crystal	space group	case	theory	remark	result	lab value
MoTaC2	P-6m2	-	r²SCAN	-	Debye temperature from elastic wave velocities 607.8 K	-
hcp Y	P63/mmc	-	r²SCAN	doubtful	Fermi velocity averaged over the Fermi surface 2.819 10⁵ m/s	-
Ru3Cu	P-6m2	on the lattice of MoRu3	PBEsol	-	bulk resistivity × MFP, basal plane 5.587 10⁻¹⁶ Ω m²; product of resistivity and electron mean free path along the c direction 10.65 10⁻¹⁶ Ω m²	-
Mg2Si	Fm-3m	-	PBE	-	bulk modulus 54 GPa	bulk modulus 55 GPa (Voigt average from measured stiffnesses)
cubic SrCl2	-	-	vdW-DF-C09	-	volume per atom 27.8 Å³ per atom	volume 28.23 Å³/atom (diffraction)
zinc-blende ZnSe	F-43m	-1.6% biaxial strain in the (001) plane	Stillinger-Weber (force field)	-	E(ε) − E(0) 3.328 meV/atom; ⟨σ∥⟩ (tension positive) -1.483 GPa	-
AlSb	F-43m	+3% uniaxial strain along [001]	PBE	-	volume per atom 30.8 Å³ per atom	unstrained AlSb (F-43m): volume 28.86 Å³/atom (diffraction)
LiNi2Si	Fm-3m	-	PBEsol	-	single-crystal elastic constant C44 125.5 GPa; Poisson's ratio (Voigt–Reuss–Hill average) 0.315; polycrystalline longitudinal sound velocity 6.475 km/s; vt (polycrystal) 3.368 km/s; Debye temperature from elastic wave velocities 515.8 K	-
cubic Rb2GeF6	-	on the lattice of Rb2PdF6	optB86b-vdW	-	calculated band-gap energy 6.32 eV	-
CsCl-type LaIn	Pm-3m	-	PBEsol	-	DOS near EF (about ±0.2 eV) 0.585 states/eV per atom; Fermi velocity averaged over the Fermi surface 3.321 10⁵ m/s; modulus of rigidity (Hill average) 22.08 GPa; Hill-averaged Young's modulus 58.36 GPa; single-crystal elastic constant C11 65.76 GPa; single-crystal elastic constant C12 48.80 GPa	-
w-AlN	-	at 20 GPa	LDA	-	single-crystal elastic constant C33 417.7 GPa; single-crystal elastic constant C44 118.5 GPa; Poisson's ratio (Voigt–Reuss–Hill average) 0.314; polycrystalline longitudinal sound velocity 11.16 km/s; vt (polycrystal) 5.815 km/s; Debye temperature from elastic wave velocities 916.1 K	AlN (P63mc) at ambient pressure: C33 390 GPa, Poisson's ratio 0.24 (ceramic, 298 K, hot-pressed), longitudinal speed of sound 10.45 km/s (ceramic, sintered, 1-2% porosity, typical value), transverse speed of sound 6360 m/s, Debye temperature 1150 K (298 K); AlN (wurtzite, P63mc) at ambient pressure: C44 125 GPa (298 K)
α-CoNaO2	-	+1% biaxial strain in the (0001) plane, other dimensions held	r²SCAN	-	me* 1.19 m₀	-
AuCu3-type YIn3	Pm-3m	-	PBEsol	-	volume per atom 23.8 Å³ per atom	volume 24.33 Å³/atom (diffraction)
wurtzite ZnO	P63mc	-	PET-MAD-S 1.6 (machine-learned potential)	-	directionally averaged lattice thermal conductivity κL at 300 K 55.37 W/m-K; phonon thermal conductivity κph in the plane normal to c at 300 K 50.81 W/m-K; c-axis lattice thermal conductivity at 300 K 64.49 W/m-K; direction-averaged lattice contribution to the thermal conductivity at 300 K with every element isotopically pure 62.19 W/m-K	thermal conductivity 60 W/(m K) (300 K), thermal conductivity 60 W/(m K) (wurtzite, in the basal plane), thermal conductivity 55 W/(m K) (along c, 295 K, time-domain thermoreflectance)
chalcopyrite ZnSiAs2	I-42d	-	PBEsol	-	modulus of rigidity (Hill average) 44.28 GPa; Hill-averaged Young's modulus 111.1 GPa; single-crystal elastic constant C11 116.7 GPa; single-crystal elastic constant C12 53.28 GPa; single-crystal elastic constant C13 55.98 GPa	-
YKS2	R-3m	-0.75% biaxial strain in the (0001) plane	PBEsol on HSE06 bands + SOC	-	one-third of the trace of the electron mobility tensor at 300 K 37.10 cm²/(V s); 300 K electron mobility averaged within the strain plane 41.00 cm²/(V s); μn (300 K, normal to strain plane) 29.30 cm²/(V s)	-
HfTaC2	R-3m	on the lattice of TaNbC2	PBEsol	-	DOS near EF (about ±0.2 eV) 0.262 states/eV per atom; Fermi velocity averaged over the Fermi surface 7.726 10⁵ m/s	-
NiAs-type NiSb	-	+3% uniaxial strain along [0001]	PBEsol	-	volume per atom 17.0 Å³ per atom	unstrained NiSb (P63/mmc): volume 17.22 Å³/atom (diffraction)
YNi2B2C	I4/mmm	-	PBEsol	-	volume per atom 10.6 Å³ per atom	-
MoCoAgCu	I-4m2	on the lattice of MoCoNiCu	PBEsol	-	average nearest-neighbour interatomic distance 2.505 Å; ⟨d⟩ from the Ag site to its 12 NNs 2.543 Å	-
AlCuAg2	I-4m2	-	PBEsol	without LO-TO splitting	highest Γ-point phonon frequency 236 cm⁻¹	-
CsCl-type PdMg	Pm-3m	+2% biaxial strain in the (001) plane	RPBE	-	calculated band-gap energy 0.00 eV	-
IrCu	P4/mmm	-	MACE-MPA-0 (machine-learned potential)	-	formation energy per atom 0.26 eV atom⁻¹	-
B1 TiC	-	-1.6% biaxial strain in the (001) plane	PBEsol	-	ρ(300 K) 11.1 μΩ cm	unstrained TiC (Fm-3m): resistivity 58.8 μΩ cm (298 K)
CdTl2Cl4	I4/mmm	on the lattice of Cs2CdCl4	r²SCAN	-	average nearest-neighbour interatomic distance 2.871 Å; ⟨d⟩ from the Tl site to its 9 NNs 3.621 Å	-
AuCs	Pm-3m	-2.4% biaxial strain in the (110) plane	RPBE+D3	-	volume per atom 44.8 Å³ per atom	unstrained AuCs (Pm-3m): volume 38.71 Å³/atom (diffraction)
rock-salt LaS	Fm-3m	at 2 GPa	PBEsol	-	DOS near EF (about ±0.2 eV) 0.534 states/eV per atom; Fermi velocity averaged over the Fermi surface 7.351 10⁵ m/s; orientationally averaged unscreened plasma frequency 5.970 eV; (ρλ)_avg over directions 10.80 10⁻¹⁶ Ω m²	-
CaF2	Fm-3m	+1.5% uniaxial strain along [001], other dimensions held	PBEsol	-	average nearest-neighbour interatomic distance 2.362 Å; shortest Ca–neighbor distance in the first coordination shell 2.362 Å; longest Ca bond length in the first coordination shell 2.362 Å	-
AlGa2PAs2	I-4m2	-	rSCAN	doubtful	me* 0.11 m₀	-
CsCl-type CuY	-	-	PBE	-	DOS near EF (about ±0.2 eV) 0.601 states/eV per atom; Fermi velocity averaged over the Fermi surface 5.688 10⁵ m/s; modulus of rigidity (Hill average) 35.12 GPa; Hill-averaged Young's modulus 90.21 GPa; single-crystal elastic constant C11 114.0 GPa; single-crystal elastic constant C12 47.67 GPa	C11 113.4 GPa (300 K, experiment quoted from Morris et al. 2004), C12 48.4 GPa (300 K, experiment quoted from Morris et al. 2004)
2H-Ag	-	-0.5% biaxial strain in the (0001) plane	PET-MAD-S 1.6 (machine-learned potential)	without LO-TO splitting	highest Γ-point phonon frequency 160 cm⁻¹	-
cubic CdTe	-	-	GW (G₀W₀@PBEsol)	-	calculated band-gap energy 1.34 eV	band gap 1.5 eV (bulk)